Formula  Symmetry  System  experimental value  Method  Computed E$_{g}$ [eV]
ordered RbTa$_{0.5}$Nb$_{0.5}$O$_{3}$  Fm$\bar{3}$m  -  -  HSE06 hybrid DFT  3.0
ordered InP$_{0.5}$As$_{0.25}$Sb$_{0.25}$  P$\bar{4}$2m  -  -  HSE06 hybrid DFT  0.2
LaLuO$_{3}$ (lanthanum lutetium oxide)  P3m1  -  LaLuO3 (Pnma): optical gap 5.6 eV (at an unstated temperature, on a single crystal)  HSEsol  5.3
ordered Ga$_{0.2}$Al$_{0.8}$P  Cm  -1% biaxial strain in the (001) plane  -  PBE0@PBE  2.8
Mg$_{3}$Se$_{2}$S  Imm2  -  -  HSE06@PBE  3.5
NbPCl  P-6m2  at 6 GPa  -  r2SCAN meta-GGA  0.0
Mg2SnGeO6  R3  +2.25% shear strain between [1-100] and [0001]  -  HSE06@PBE  5.2
Mn$_{4}$GeS$_{8}$  F$\bar{4}$3m  -  -  RPBE  0.0
Hf$_{2}$Li$_{6}$Se$_{7}$  C2/c  -  -  r2SCAN+rVV10  1.9
ScKNa$_{2}$F$_{6}$  Fm$\bar{3}$m  -  -  r2SCANh  7.0
tetragonal PbTiO3  P4mm  -2.25% uniaxial strain along [001]  -  GW (G₀W₀@PBE)  3.5
ordered In$_{0.5}$Ga$_{0.5}$P  P3m1  -  In0.5Ga0.5P (alloy, F-43m): band gap 1.85 eV (direct)  GW (G₀W₀@PBE)  1.4
R8 germanium  -  +2% biaxial strain in the (0001) plane  -  DFT (PBEsol)  0.0
CuInRb$_{2}$Cl$_{6}$  Fm$\bar{3}$m  +2.4% biaxial strain in the (001) plane, other dimensions held  -  r2SCAN meta-GGA  0.3
wurtzite lithium bromide  -  -  LiBr (rock salt, Fm-3m): band gap 7.6 eV (mostly low-temperature values)  GW (G₀W₀@PBE)  7.4
SnSSe  P3m1  P3m1 order with 10% unlike pairs  SnSSe (alloy, P-3m1): band gap 1.59 eV (nanostructure, diffuse reflectance)  r2SCAN+D3(BJ)  0.8
CuAuCs$_{2}$O$_{2}$  C2/m  -  -  HSE06 hybrid DFT  2.2
Pd$_{2}$MnGe  Fm$\bar{3}$m  on the lattice of MnCo2Ge  -  r2SCAN meta-GGA  0.0
BaTaO3  Pm-3m  -1% biaxial strain in the (111) plane  -  DFT-LDA  0.0
ordered Mg$_{0.5}$Zn$_{0.5}$SiO$_{3}$  Cm  -  -  HSE06@PBE  5.6
ordered Cd$_{0.8}$Zn$_{0.2}$Te  Cm  -1.5% biaxial strain in the (001) plane  Cd0.8Zn0.2Te (alloy, F-43m): optical gap 1.57 eV (300 K, transmission cut-on energy, optical transmission)  HSE06@PBE  1.6
Zn$_{3}$YPAs$_{2}$  P$\bar{6}$m2  +2.25% biaxial strain in the (11-20) plane  -  DFT-LDA  0.3
Co$_{6}$MgGe$_{6}$  P6/mmm  -0.5% biaxial strain in the (10-10) plane  -  DFT (PBE)  0.0
CaBa$_{3}$As$_{2}$O  P4/mmm  -  -  DFT (PBEsol)  0.0